DFT results

monoclinic barium metaniobate [C2/m] by r²SCAN -> lowest optical phonon at the zone centre (negative if imaginary) 84.84 cm⁻¹
monoclinic In2ScAlN4 [P2/m] by PET-OMAD-S (machine-learned potential) -> bulk modulus 202 GPa
triclinic BiScS2 [P1] by PBEsol -> shear modulus (Hill average) 18.00 GPa, Young's modulus (Hill average) 47.41 GPa, Poisson's ratio (Hill average) 0.317, longitudinal speed of sound in a polycrystal 3.523 km/s, transverse speed of sound in a polycrystal 1.823 km/s, elastic Debye temperature 209.5 K
rhombohedral potassium metaniobate, +4.5% shear strain between [11-20] and [1-100] by r²SCANh -> calculated band gap 3.3 eV
monoclinic Zn4S2SeTe [Cm] by PBEsol -> mean distance from the Zn site to its 6 nearest neighbours 2.867 Å
orthorhombic GaIn4PAs4 [Imm2], -0.8% uniaxial strain along [010] by r²SCAN+SOC -> energy relative to the unstrained cell 0.476 meV/atom, uniaxial stress, positive in tension -0.713 GPa
trigonal Bi2CaBaLi2 [P-3m1] by HSE06 -> calculated smallest direct gap 1.166 eV
tetragonal Na2FrAsS4 [I-42m] by SCAN -> calculated smallest direct gap 2.452 eV
orthorhombic Ga5P2As2Sb [Imm2], on the lattice of Al5P2As2Sb by r²SCAN -> mean distance to the nearest neighbour 2.448 Å, mean distance from the Ga site to its 4 nearest neighbours 2.467 Å
HgMg3Se3Te [P3m1], -2.4% biaxial strain in the (11-20) plane by HSE06 -> volume 28 Å³ per atom
Cd3MgS2Se2 [P3m1] by PET-OMat-S (machine-learned potential) -> lowest optical phonon at the zone centre (negative if imaginary) 32.52 cm⁻¹, mean lattice thermal conductivity at 300 K 6.956 W/(m K), lattice thermal conductivity across the c axis at 300 K 7.538 W/(m K), lattice thermal conductivity along the c axis at 300 K 5.792 W/(m K), mean lattice thermal conductivity at 300 K with a single isotope of each element 7.167 W/(m K)
TaRh [P4/mmm] by PBEsol -> volume 15 Å³ per atom
Au2SbAsS4 [P1], -1% biaxial strain in the (010) plane by PBEsol -> volume 24 Å³ per atom
trigonal WScAcO6 [P312] by PBEsol -> hole mass (harmonic mean over directions) 0.958 m_e, shear modulus (Hill average) 50.42 GPa, Young's modulus (Hill average) 133.9 GPa, elastic constant C11 237.8 GPa, elastic constant C12 121.9 GPa
rhombohedral Sr2KO6I [R-3], -1.5% biaxial strain in the (11-20) plane by PBEsol -> calculated band gap 2.8 eV
Sr2PtZn [Amm2] by PBEsol -> volume 28 Å³ per atom
monoclinic NbBaP2O8 [C2/m] by HSE06 (remark: without LO-TO splitting) -> highest zone-center phonon 1206 cm⁻¹
rhombohedral ordered BaGa0.5Al0.5 [R3m] by HISS -> volume 41 Å³ per atom
hexagonal InPd5 [P-6m2] by r²SCAN -> phonon-limited resistivity at 300 K 35 μΩ cm
cubic GaMn2W [Fm-3m] by r²SCAN (remark: without LO-TO splitting) -> highest zone-center phonon 224 cm⁻¹
tetragonal NiMn2Co [P4/mmm] by r²SCAN+SOC (remark: not the ground state) -> magnetic moment 2.1 μB per atom
orthorhombic Pb2SnPd6Ca3 [Immm] by PBEsol -> calculated band gap 0.0 eV
rhombohedral gallium sesquioxide [R3m] by PBEsol -> volume 10 Å³ per atom; vs observed: Ga2O3 (C2/m): volume = 10.44 Å³/atom (273 K, diffraction)
rhombohedral ZnHg2Cd2Te5 [R3m] by PET-OMat-S (machine-learned potential) -> formation energy -0.3 eV per atom